Within RPBE, In2Al4AsPSb4 (P3m1, #156) (shear strain of +2.25% between the [1-100] and [11-20] directions) (remark: doubtful: it includes the strain energy of another functional's geometry) is found to have an elastic strain energy of 1.023 meV atom⁻¹.
Within PET-OMAD-S (machine-learned potential), NiSnAs2 (R3m, #160) (-2% [11-20] uniaxial strain) is found to have an average volume per atom of 22.3 Å^3/atom.
ordered MgS0.25Se0.25Te0.5 (Pm, #6) (under 0.5 GPa pressure) was studied in GGA-PBE, where its average volume per atom equals 29.0 Å^3/atom.
Within TPSS, B19 MoIr is found to have a DOS within ~0.2 eV of EF of 0.667 states/eV per atom and an average electron speed at the Fermi level of 5.794 10⁵ m/s.
Within GGA-PBE, CuAlCr4S8 (F-43m, #216) is found to have a formation enthalpy of -0.76 eV atom⁻¹.
w-InN (under biaxial strain of +3% in the (0001) plane, other dimensions fixed) was studied in GFN1-xTB (tight binding), where its minimum optical phonon frequency ω_min at the Γ point (imaginary modes negative) equals 68.68 cm⁻¹.
BiTaCl8 (P2, #3) was studied in PBE+D3(BJ), where its minimum optical phonon frequency ω_min at the Γ point (imaginary modes negative) equals 28.59 cm⁻¹.
ZrMnSi2 (Immm) was studied in GGA-PBE, where its average volume per atom equals 14.6 Å^3/atom. Experimentally, ZrMnSi2 (Immm) has a volume of 14.72 Å³/atom (diffraction).
Cs2SnCdCl6 (P4/mmm, #123) was studied in DFT-LDA, where its formation enthalpy equals -1.65 eV atom⁻¹.
InCuOTe (Pmm2, #25) was studied in MS2 (remark: doubtful: it includes the strain energy of another functional's geometry), where its formation enthalpy equals -0.40 eV atom⁻¹.
Within GGA-PBE, SiCO4 (C2221) (at 10 GPa) is found to have a distance from carbon to the furthest atom in its first coordination sphere of 1.385 Å and a ΔV/V of -12.75 %.
Within r2SCAN meta-GGA, h-BN (+1% [11-20] uniaxial strain) is found to have a theoretical energy band gap of 4.11 eV. When unstrained BN (hexagonal, P63/mmc) is measured, the band gap is 6.4 eV (approximate).
Within SevenNet-l3i5 (machine-learned potential), Ge2BiSbS5 (R3m, #160) (remark: doubtful: it includes the strain energy of another functional's geometry) is found to have a formation enthalpy of -0.23 eV atom⁻¹.
Within GGA-PBEsol, SrMgSe2 (R-3m, #166) (-2.25% isotropic strain within the (0001) plane) is found to have a theoretical minimum direct energy gap of 2.448 eV.
Within MACE-MPA-0 (machine-learned potential), Ba3CaAs2O (P4/mmm, #123) is found to have an elastic stiffness c44 of 4.26 GPa and a νH of 0.326.
ordered Ge0.5Si0.5S2 (I-4, #82) was studied in GW (G0W0 from PBE), where its theoretical minimum direct energy gap equals 4.023 eV.